In experiments on unstrained HfMo2 (Fd-3m), the volume is 17.93 Å³/atom (diffraction). cubic Laves phase HfMo₂ (+0.5% [110] uniaxial strain) was studied in r2SCAN, where its volume equals 17.9 Å³ per atom.
Within LAK, SnGe in P6₃/mmc (remark: doubtful: it includes the strain energy of another functional's geometry) is found to have an energy of formation of 0.46 eV per atom.
Within GFN1-xTB (tight binding), ZrTi₃O₈ in C222 (biaxially strained by -1.2% in the (100) plane) is found to have an energy relative to the unstrained cell of 1.898 meV/atom and a mean in-plane stress, positive in tension of -2.369 GPa.
Within PET-OMAD-S (machine-learned potential), YGaAlN₃ in P2₁ is found to have an energy relative to the Cc order of 0.300 meV/atom.
A sheet of GaTe (in the unit cell of GaSe) was studied in PBEsol, where its hole mass (harmonic mean over directions) equals 0.169 m_e.
In experiments on MnSi (P213), the formation enthalpy is -60 kJ/mol. Within r2SCAN, MnSi in P6₃/mmc (starting prototype: wurtzite) (remark: doubtful: it includes the strain energy of another functional's geometry) is found to have an energy of formation of 0.26 eV per atom.
CdHg₅S₆ in C2 was studied in PET-OMat-S (machine-learned potential), where its shear modulus (Hill average) equals 9.16 GPa, its Young's modulus (Hill average) equals 22.55 GPa, its Poisson's ratio (Hill average) equals 0.231, its longitudinal speed of sound in a polycrystal equals 1.946 km/s, its transverse speed of sound in a polycrystal equals 1.151 km/s and its elastic Debye temperature equals 127.8 K.
AlB2N3 in Cm (+2% uniaxial strain along [001]) was studied in PBE, where its theoretical smallest direct gap equals 3.382 eV.
Co₂PtSi₆ in P3̄m1 was studied in PBEsol, where its volume equals 13.6 Å³ per atom.
HfFe₅Sn₂Ge₂ in Cm (biaxially strained by +1% in the (100) plane) was studied in PET-OMat-S (machine-learned potential), where its volume equals 16.3 Å³ per atom.
RbCaClI₂ in P4/mmm (under an applied pressure of 4 GPa) was studied in PBE, where its mean electronic relative permittivity equals 3.408, its long-wavelength refractive index (mean over directions) equals 1.846 and its birefringence (extraordinary less ordinary index) equals -0.082.
Within LAK, Sr2PdAu3Ge4 in I212121 (remark: doubtful: it includes the strain energy of another functional's geometry) is found to have an energy of formation of -0.46 eV per atom.
Within r2SCAN, BaSrZr₂O₆ in Cmcm is found to have a volume of 14.4 Å³ per atom.
Ti3V3C4 in P3m1 was studied in LDA (remark: doubtful), where its net moment equals 0.14 μB per atom.
Within vdW-DF2, Pb2ZrSnO6 in Cm is found to have a theoretical band gap of 1.37 eV.
BiAs in P6₃/mmc was studied in PBEsol, where its energy of formation equals 0.08 eV per atom.
Within r2SCAN, ScGaAl2Se6 in R3 is found to have a mean electron mass of 0.41 electron masses.
Within PBEsol, In₂GaAlO₆ in R3 (+2.4% (0001) biaxial strain, out-of-plane dimension fixed) is found to have a theoretical band gap of 1.54 eV.
Within r2SCAN+rVV10, SnMoS4 in Imma is found to have a density of states within about 0.4 eV of the Fermi level of 0.468 states/eV per atom.
HgSiCS in P3m1 was studied in RPBE, where its theoretical smallest direct gap equals 0.203 eV.
Ru2PtAgAl in I4mm was studied in SevenNet-l3i5 (machine-learned potential), where its volume equals 15.1 Å³ per atom.
Measurements on InN (Fm-3m) find a bulk modulus of 163 GPa (rock-salt, high-pressure phase, zero-pressure value, energy-dispersive XRD). rocksalt InN was studied in LDA, where its bulk modulus equals 188 GPa.
Measurements on Tl2As2SnS6 (P-3) find a volume of 25.17 Å³/atom (diffraction). Within LDA, erniggliite (Tl₂As₂SnS₆) is found to have a volume of 23.8 Å³ per atom.
Hf₂V in P6̄m2 was studied in r2SCAN (remark: doubtful: it includes the strain energy of another functional's geometry), where its energy of formation equals 0.22 eV per atom.